Computed values

tetragonal Hf₂TaTiO₈ (P4̄m2) / PBE / V/N: 11 Å³ per atom
trigonal Al₃PAs₂ (P3m1), (0001)-plane biaxial strain: +0.5% / PBE+D3(BJ) / V/N: 22 Å³ per atom
tetragonal Sr₂TiSnO₆ (P4/mmm) / PBE / V/N: 13 Å³ per atom
GeSi2 (Imm2) / LDA / V/N: 21 Å³ per atom
orthorhombic SiGe (Ama2) / SevenNet-0 (machine-learned potential) / V/N: 22 Å³ per atom
In2GaAlSe6 (R3), -0.5% uniaxial strain along [11-20] / PBE / V/N: 24 Å³ per atom
ThMn2Si2 (I4/mmm) / PET-OMat-S (machine-learned potential) (remark: not the ground state) / V/N: 17 Å³ per atom [measured: volume = 16.97 Å³/atom (diffraction)]
TiSnTe4 (P3m1) / rev-vdW-DF2 / V/N: 31 Å³ per atom
hexagonal CaCdGe (P6̄2m) / PBEsol / V/N: 22 Å³ per atom
WMo3O12 (Pm), -2.4% biaxial strain in the (001) plane / rVV10 / V/N: 13 Å³ per atom
monoclinic VTaGe₂Si₂ (C2) / SevenNet-0 (machine-learned potential) / V/N: 15 Å³ per atom
GeO2 (Pa-3), at 8 GPa / PET-OMat-S (machine-learned potential) / V/N: 9 Å³ per atom [measured: GeO2 (P42/mnm) at ambient pressure: volume = 9.20 Å³/atom (diffraction)]
monoclinic Te (C2/m), under 2 GPa / PBEsol / V/N: 29 Å³ per atom [measured: Te (P3121) at ambient pressure: volume = 33.94 Å³/atom (diffraction)]
Mn2PdAg3O6 (C2/m) / PBE+U / V/N: 13 Å³ per atom
orthorhombic SrTiO₃ (Amm2), under 6 GPa / PET-MAD-S 1.6+D3(BJ) (machine-learned potential) / V/N: 11 Å³ per atom [measured: SrTiO3 (Pm-3m) at ambient pressure: volume = 11.85 Å³/atom (diffraction)]
tetragonal Y₃Si₆N₁₁ (P4bm), (001)-plane biaxial strain: +3% / r²SCAN / V/N: 12 Å³ per atom